DFT results

| crystal | symmetry | system | theory | remark | highest-frequency Γ mode without LO–TO splitting [cm⁻¹] | experimental value |
|---|---|---|---|---|---|---|
| orthorhombic AlAs₄Ga₂In | Pmm2 | - | GGA-PBEsol | without LO-TO splitting | 364 | - |
| monoclinic CoInSi | P2₁/m | - | HSE | without LO-TO splitting | 411 | - |
| InGaSb2 | P3m1 | - | r²SCAN | without LO-TO splitting | 207 | - |
| hexagonal BPd₂ | P6₃/mmc | - | r²SCAN | doubtful; without LO-TO splitting | 536 | - |
| tetragonal BaGa₂Mg₄Pb | P4/mmm | - | GGA-PBEsol | without LO-TO splitting | 233 | - |
| rock-salt yttrium nitride | - | +0.5% biaxial strain in the (001) plane | HSE | without LO-TO splitting | 220 | - |
| monoclinic CdSSe₅Zn₅ | Cm | - | Stillinger-Weber (force field) | without LO-TO splitting | 428 | - |
| Ca6SiGeO2 | Imm2 | at 2 GPa | r²SCAN | without LO-TO splitting | 410 | - |
| trigonal AgAu₂Sn₂ | P3̄m1 | - | GGA-PBEsol | without LO-TO splitting | 151 | - |
| tetragonal Ba₂OTe | P4/nmm | - | GGA-PBEsol | without LO-TO splitting | 379 | - |
| orthorhombic MoNb | Imma | - | PET-OMAD-S (machine-learned potential) | without LO-TO splitting | 248 | - |
| trigonal Al₂C₃Ta | P3̄m1 | +2% biaxial strain in the (10-10) plane, other dimensions held | GGA-PBEsol | without LO-TO splitting | 646 | - |
| rhombohedral AsCdInS | R3m | - | AM05 | without LO-TO splitting | 266 | - |
| hexagonal C₂SiTa | P6₃mc | - | r²SCAN | without LO-TO splitting | 723 | - |
| cubic CuGeRh₂ | Fm3̄m | - | optB86b-vdW | without LO-TO splitting | 226 | - |
| trigonal AsBiCaO₆ | P312 | +0.5% biaxial strain in the (11-20) plane | r²SCAN | without LO-TO splitting | 660 | - |
| monoclinic Cl₂FOP | P2₁/c | at 8 GPa | MACE-MPA-0+D3(BJ) (machine-learned potential) | without LO-TO splitting | 1276 | - |
| rhombohedral Cd₃MgSe₄ | R3m | - | PET-OMat-S (machine-learned potential) | without LO-TO splitting | 284 | - |
| orthorhombic Br₂O₄Sr | Ccce | - | HSE06+D3 | without LO-TO splitting | 787 | - |
| monoclinic wolframite-type copper tungstate | - | +1% biaxial strain in the (010) plane | HSE | not the ground state; without LO-TO splitting | 958 | unstrained CuWO4 (P-1): highest zone-centre phonon = 906 cm⁻¹ (single crystal, Raman scattering) |
| orthorhombic cesium lead bromide | - | +2.4% uniaxial strain along [100] | r²SCAN | without LO-TO splitting | 148 | - |
| rhombohedral Al₂GaLu₂N₅ | R3̄m | -3.6% uniaxial strain along [1-100] | r²SCAN | without LO-TO splitting | 751 | - |
| monoclinic F₂H₄N₂Sn | C2/m | - | r2SCAN+D3(BJ) | without LO-TO splitting | 3505 | - |
| YAgZn2 | Fm-3m | - | GGA-PBEsol | without LO-TO splitting | 205 | - |
| orthorhombic zinc metasilicate | Amm2 | - | MACE-MPA-0+D3(BJ) (machine-learned potential) | without LO-TO splitting | 960 | - |
| cubic AlNiP | F4̄3m | - | SG4 | without LO-TO splitting | 325 | - |
| Sn3Ge2C | I-4m2 | -2% uniaxial strain along [001] | r²SCAN | without LO-TO splitting | 443 | - |
| monoclinic Br₄CdNb | C2/m | on the lattice of NbCdI4 | r2SCAN+D3(BJ) | without LO-TO splitting | 236 | - |
| monoclinic CdHg₃O₄ | Pm | -1% biaxial strain in the (010) plane | r2SCAN+D3(BJ) | without LO-TO splitting | 596 | - |
| trigonal AgNiSb₂ | P3̄m1 | - | SevenNet-0 (machine-learned potential) | without LO-TO splitting | 153 | - |
| Nb4Ag3 | P6/mmm | - | HSE | without LO-TO splitting | 302 | - |
| gamma-gallium selenide | R3m | +0.8% uniaxial strain along [11-20] | r2SCAN+D3(BJ) | without LO-TO splitting | 309 | unstrained GaSe (γ, R3m): highest zone-centre phonon = 307.4 cm⁻¹ (single crystal, 298 K, A1 mode, Raman scattering) |